DFT results

MnFeCo (space group #42) / PBE (remark: doubtful: it includes the strain energy of another functional's geometry) / enthalpy of formation: 0.12 eV/atom
CaSiGe (space group #160) / r2SCAN+D3(BJ) (remark: doubtful: it includes the strain energy of another functional's geometry) / enthalpy of formation: -0.49 eV/atom
TaNbC$_{2}$ (space group #166), neutral Nb-on-Ta antisite defect, 28-atom cell, from the pure elements / LDA / E$_{form}$: 0.05 eV
W$_{3}$Mo$_{2}$Si$_{10}$ (space group #12), (001) facet, 14.8 Å film / PET-MAD-S 1.6 (machine-learned potential) / specific surface energy: 2.30 J/m2
Ba$_{2}$FeTaO$_{6}$ (space group #123), N-on-O substitution (next to 1 Fe and 1 Ta), 8.33% N / PBEsol / density of states N(E) averaged over approximately E$_{F}$ ± 0.4 eV: 0.185 states/eV per atom / near-E$_{F}$ spin polarization: -72.90 % / total spin magnetic moment of the cell: 6.999 μ_B / maximum site-projected spin moment: 3.552 μ_B
D022 TiAl$_{3}$, (100) facet, 5.7 Å film / PBE / E$_{vac}$ − E$_{F}$: 4.37 eV
Mo$_{2}$SSe$_{3}$ (space group #11), 2D slab, 1 layer / HSE06@PBE (remark: doubtful) / EA: 3.24 eV
HfSnO$_{4}$ (space group #65), (100) facet, 13.5 Å film / r²SCAN / VBM depth below vacuum: 7.76 eV
GaAlN$_{2}$ (space group #160), (11$\bar{2}$0) facet, 4.7 Å film / PBE / EA: 4.03 eV
Li4TaNb3O12 (space group R3) / HSE06 (remark: doubtful: it includes the strain energy of another functional's geometry) / mixing energy relative to LiNbO$_{3}$ and LiTaO$_{3}$ in the R3c structure: 1.773 meV atom⁻¹
In$_{2}$Ga$_{4}$Se$_{3}$S$_{3}$ (space group #8) / PET-OMAD-S+D3(BJ) (machine-learned potential) / V/N: 23.0 Å³ per atom
Zr2Ir (space group I4/mcm), neutral Zr vacancy, 24-atom cell / r²SCAN / average nearest-neighbor outward relaxation at the defect site: -0.001 Å / maximum host-atom displacement Δr$_{max}$: 0.215 Å
In$_{5}$P$_{3}$Sb$_{2}$ (space group #44) / r²SCAN / enthalpy of formation: -0.29 eV/atom
Ga$_{3}$P$_{2}$N (space group #36) / PBEsol / VRH shear modulus G: 63.45 GPa / Hill Young's modulus E$_{H}$: 159.5 GPa / mixing energy relative to GaN and GaP in the P63mc structure: 87.16 meV atom⁻¹ / Hill-averaged Poisson ratio: 0.257 / Vickers hardness predicted by an empirical model: 9.582 GPa / longitudinal wave velocity of the polycrystalline aggregate: 6.399 km s⁻¹
NbW$_{2}$V$_{3}$C$_{3}$ (space group #146) / PET-OMat-S (machine-learned potential) / VRH shear modulus G: 117.7 GPa / Hill Young's modulus E$_{H}$: 304.8 GPa / frequency of the highest optical mode at Γ in the computed cell: 702.7 cm⁻¹ / mixing energy relative to NbVC and WVC in the P3m1 structure: -7.978 meV atom⁻¹ / Hill-averaged Poisson ratio: 0.295 / longitudinal wave velocity of the polycrystalline aggregate: 6.377 km s⁻¹
wurtzite ZnSe (space group #186), (11$\bar{2}$0) facet, 8.1 Å film / PBEsol+D3(BJ) / VBM depth below vacuum: 5.86 eV; vs measured: ZnSe (F-43m): ionisation energy 6.7 eV (approximate value)
YRh$_{2}$Si$_{2}$ (space group #139), Pt-on-Rh substitution, 1 in 10 / rSCAN (remark: doubtful: it includes the strain energy of another functional's geometry) / energy of substitution: 0.16 eV
NbSiC2 (space group P3m1), Sc substituting for Nb (site 2 of 2), 1 in 8 / r²SCAN / lattice constant a: 3.220 Å / c: 10.98 Å / doped-site bond distance d$_{avg}$, averaged over the 4 nearest neighbours: 2.143 Å / relative change in volume per atom: 0.615 %
Pd$_{5}$InP (space group #123) / r²SCAN / lattice constant a: 3.954 Å / c: 6.970 Å; vs measured: a = 3.93, c = 6.927 Å (powder, Rietveld refinement)
SnGeSSe (space group #6), Ga-on-Ge substitution (next to 3 S), 1 in 8 / r2SCAN+rVV10 / energy of substitution: 0.17 eV
La$_{2}$Hf$_{3}$CN$_{4}$ (space group #166) / r²SCAN (remark: doubtful: it includes the strain energy of another functional's geometry) / enthalpy of formation: -1.72 eV/atom
InAgCs2Cl6 double perovskite, Ge atom occupying an In lattice site (GeIn), 1 out of 4 / mBJ / calculated largest energy gap near the Fermi level: 1.589 eV / calculated energy separation between the highest filled and lowest empty states: 0.119 eV
2H-Ag, (0001) facet, 12.0 Å film / r²SCAN / density of states N(E) averaged over approximately E$_{F}$ ± 0.2 eV: 0.282 states/eV per atom
ScYO$_{3}$ (space group #12), neutral Sc vacancy, 30-atom cell, from the pure elements / PBE (remark: doubtful: it includes the strain energy of another functional's geometry) / E$_{form}$: 11.58 eV
V$_{3}$TaNb$_{2}$C$_{6}$ (space group #174) / PET-OMAD-S (machine-learned potential) / C$_{44}$: 104.3 GPa / frequency of the highest optical mode at Γ in the computed cell: 747.8 cm⁻¹ / mixing energy relative to VTaC$_{2}$ and VNbC$_{2}$ in the P$\bar{6}$ structure: 1.394 meV atom⁻¹
Sc$_{2}$Pt$_{3}$Si$_{2}$ (space group #55), (010) facet, 13.0 Å film / SevenNet-0 (machine-learned potential) / specific surface energy: 1.26 J/m2
FePd (space group R-3m), (11-20) surface, 6.7 Å film / PBEsol / total magnetic moment per atom: 1.66 μ_B/atom
Li$_{5}$In$_{4}$ (space group #164) / PET-OMAD-S (machine-learned potential) / V/N: 18.8 Å³ per atom
Nb$_{4}$As$_{3}$P (space group #5), W-on-Nb substitution (site 1 of 3), 1 in 16 / PBEsol / energy of substitution: 1.43 eV
WMoN$_{2}$ (space group #194), Sb-on-W substitution, 1 in 8 / PBEsol (remark: doubtful) / energy of substitution: 5.40 eV
IrO2 (space group P42/mnm), P substituting for O, 1 in 16 / PBE (remark: doubtful: it includes the strain energy of another functional's geometry) / energy of substitution: 2.33 eV
BiSbS3, Pb substituting for Bi in a sheet, 1 in 4 / PBEsol (remark: doubtful: the moment doesn't fit the electron count, so bands are partly filled on this k-mesh) / total spin magnetic moment of the cell: 0.794 μ_B / maximum site-projected spin moment: 0.078 μ_B